{"compound": "InB3N2As2", "space_group": "Pmm2", "method": "rev-vdW-DF2", "volume [Å³ per atom]": 15}
{"compound": "CdPbSSe", "space_group": "#160", "method": "LDA", "volume [Å³ per atom]": 23}
{"compound": "TaNiPt", "space_group": "C2/m", "system": "at 1.5 GPa", "method": "PBEsol", "volume [Å³ per atom]": 14}
{"compound": "CoNi₇Si₂Ge₂", "space_group": "#6", "system": "at 5 GPa", "method": "PET-OMat-S (machine-learned potential)", "volume [Å³ per atom]": 11}
{"compound": "ZrPt3S4Se4", "space_group": "P3m1", "system": "at 1 GPa", "method": "r²SCAN+D3(BJ)", "volume [Å³ per atom]": 20}
{"compound": "Zn₇Sn", "space_group": "#225", "method": "OFR2", "volume [Å³ per atom]": 16}
{"compound": "PtSn4-type IrSn₄", "method": "CHGNet 0.3.0 (machine-learned potential)", "volume [Å³ per atom]": 24, "lab value": "IrSn4 (I41/acd): volume = 22.66 Å³/atom (diffraction)"}
{"compound": "Y₃Zn₂Ga", "space_group": "#164", "method": "r²SCAN", "volume [Å³ per atom]": 23}
{"compound": "A15 V3Si", "space_group": "Pm-3n", "system": "+1.5% uniaxial strain along [111]", "method": "vdW-DF2", "volume [Å³ per atom]": 14, "lab value": "unstrained V3Si (Pm-3n): volume = 13.15 Å³/atom (diffraction)"}
{"compound": "SnGe₂C₄Si", "space_group": "#39", "method": "r²SCAN", "volume [Å³ per atom]": 12}
{"compound": "MoCu2", "space_group": "I4/mmm", "method": "HSEsol", "volume [Å³ per atom]": 13}
{"compound": "B1 yttrium mononitride", "method": "PET-OMAD-S (machine-learned potential)", "volume [Å³ per atom]": 14, "lab value": "volume = 14.65 Å³/atom (diffraction)"}
{"compound": "Y₃Sc₃Al₂N₈", "space_group": "#160", "system": "-0.75% uniaxial strain along [1-100]", "method": "PBEsol", "volume [Å³ per atom]": 12}
{"compound": "Sc₃BiSe₂", "space_group": "#71", "method": "r²SCAN", "volume [Å³ per atom]": 23}
{"compound": "NbMoW₂Ru₄Co₈", "space_group": "#107", "system": "at 7.5 GPa", "method": "MACE-MPA-0 (machine-learned potential)", "volume [Å³ per atom]": 12}
{"compound": "Ag₅Au₂", "space_group": "#12", "method": "PBEsol", "volume [Å³ per atom]": 17}
{"compound": "C₁₃H₁₆Ru", "space_group": "#2", "method": "SCAN+rVV10", "remark": "doubtful: the cell isn't fully relaxed", "volume [Å³ per atom]": 8, "lab value": "volume = 8.54 Å³/atom (100 K, diffraction)"}
{"compound": "MoNi₉As₂", "space_group": "#123", "system": "+3.6% biaxial strain in the (110) plane", "method": "PBEsol", "volume [Å³ per atom]": 12}
{"compound": "CuNb", "space_group": "#221", "method": "PBEsol", "volume [Å³ per atom]": 15}
{"compound": "K₂NaYb₃S₆", "space_group": "#12", "method": "PBEsol", "volume [Å³ per atom]": 24}
{"compound": "CoSi₄O₁₀", "space_group": "#130", "method": "r²SCAN+rVV10", "volume [Å³ per atom]": 13}
{"compound": "Y₃AlTe₆", "space_group": "#148", "method": "PBEsol", "volume [Å³ per atom]": 31}
{"compound": "BeMnO₂", "space_group": "#122", "method": "HSE06", "remark": "not the ground state", "volume [Å³ per atom]": 10}
{"compound": "FeGeOS", "space_group": "#129", "method": "rev-vdW-DF2", "volume [Å³ per atom]": 18}
{"compound": "BaLaAlO₄", "space_group": "#107", "method": "r²SCAN", "volume [Å³ per atom]": 14}
{"compound": "Y₂TaP₃O", "space_group": "#71", "method": "HSE06", "volume [Å³ per atom]": 20}
{"compound": "Ba3HfZr2As6", "space_group": "C2/m", "method": "HSE06", "volume [Å³ per atom]": 27}
{"compound": "Ta4Co", "space_group": "Ibam", "method": "r²SCAN", "volume [Å³ per atom]": 17}
{"compound": "Co₃RuAl₄", "space_group": "#229", "method": "MS-B86bl", "volume [Å³ per atom]": 12}
{"compound": "Ga4NAs3", "space_group": "Cm", "system": "at 5 GPa", "method": "LDA", "volume [Å³ per atom]": 18}
{"compound": "SrMg2P2O8", "space_group": "R3m", "method": "r²SCAN", "volume [Å³ per atom]": 11}
{"compound": "BaSrO₂", "space_group": "#187", "method": "PET-MAD-S 1.6 (machine-learned potential)", "volume [Å³ per atom]": 19}